Calculated properties

Compound, Symmetry, System, expt., Functional, Remark, Result
BiAlO3, R32, -, -, LDA, doubtful: it includes the strain energy of another functional's geometry, formation energy -2.05 eV/atom
MnRhB2P2, Pm, -, -, PBE, -, N(E) within ~0.2 eV of EF 0.271 states/eV per atom; near-EF spin polarization 27.38 %; maximum atom-resolved spin moment 1.897 μB
Hf4SSe6Te, "P3m1, no. 156", -, -, rev-vdW-DF2, -, formation energy -1.37 eV/atom
Ba2O6SnTa, "P4/mmm, no. 123", -, -, SevenNet-l3i5 (machine-learned potential), -, average volume per atom 14.7 Å3/atom
GeO3Sr, "R32, no. 155", at 15 gigapascals, "GeO3Sr (cubic perovskite, Pm-3m) at ambient pressure: smallest direct gap = 3.5 eV", HSE06@PBE, -, calculated min. direct gap 3.678 eV
Mg8S4Se3Te, "P3m1, no. 156", -, -, MACE-MPA-0 (machine-learned potential), -, formation energy -1.27 eV/atom
GaInO6Y2, "P-6m2, no. 187", at 8 gigapascals, -, HSEsol, -, calculated bandgap energy 4.07 eV
LiPbH3, Pm-3m, on the lattice of LiBaH3, -, LAK, -, Poisson's ratio (Hill) 0.115; longitudinal sound velocity vl (polycrystalline) 3.207 km s⁻¹; aggregate shear-wave velocity VS 2.115 km s⁻¹; Debye temperature ΘD from the average sound velocity 290.6 K
MoO6Se, "P4/mmm, no. 123", at 7.5 gigapascals, -, r²SCAN, -, calculated bandgap energy 0.00 eV
Bi2LuO6Y, "P3m1, no. 156", -, -, HSE06@PBE, -, calculated bandgap energy 3.35 eV
C3Ge5, "Pm, no. 6", at 3 gigapascals, -, PBEsol, -, average volume per atom 13.4 Å3/atom
InGaN2, I-42d, -, -, LDA, -, average volume per atom 13.1 Å3/atom
AlO3Sc, "R3, no. 146", ordered R3 structure with 50% unlike-atom pairs, -, PBE, -, formation energy -3.21 eV/atom
CaO8V4, "R-3m, no. 166", -, -, vdW-DF, doubtful: it includes the strain energy of another functional's geometry, formation energy -2.61 eV/atom
F5OSn2, "C2/m, no. 12", -, -, LAK, doubtful: it includes the strain energy of another functional's geometry, formation energy -2.62 eV/atom
BaRu2Bi2, I4/mmm, -, -, revPBE, -, N(E) within ~0.2 eV of EF 0.410 states/eV per atom
CoFePd, "P3m1, no. 156", -1% axial strain in the [0001] direction, -, EAM (force field), -, E(ε) − E(0) 0.873 meV/atom; axial stress under uniaxial loading (tensile positive) -2.194 GPa
alpha-Si3N4, P31c, -, volume = 10.49 Å³/atom (diffraction), PET-OMAD-S (machine-learned potential), -, average volume per atom 10.5 Å3/atom
AuBr2K, "P-3m1, no. 164", -, -, GW (G0W0 from PBE), -, calculated bandgap energy 2.16 eV
MnZn, "Pm-3m, no. 221", with the lattice vectors of AgZn, "unstrained Mn0.50Zn0.50 (alloy, β1, CsCl type, Pm-3m): ordered moment = 3.4 μB (for Mn, canted, total Mn moment, neutron diffraction)", LDA, -, N(E) within ~0.2 eV of EF 0.881 states/eV per atom; Fermi-surface average of vF 3.197 10⁵ m/s; near-EF spin polarization -46.97 %; maximum atom-resolved spin moment 3.398 μB
Hg4S2SeTe, "P3m1, no. 156", -, -, PET-OMat-S (machine-learned potential), -, formation energy -0.13 eV/atom
Ge7Si, Cmm2, -, -, PET-OMat-S (machine-learned potential), -, average volume per atom 23.4 Å3/atom
Ca4MnV3O13, R3m, -, -, r²SCAN, -, maximum atom-resolved spin moment 3.270 μB
BiGe2SbSe5, "R3m, no. 160", -, -, LDA, -, average volume per atom 24.6 Å3/atom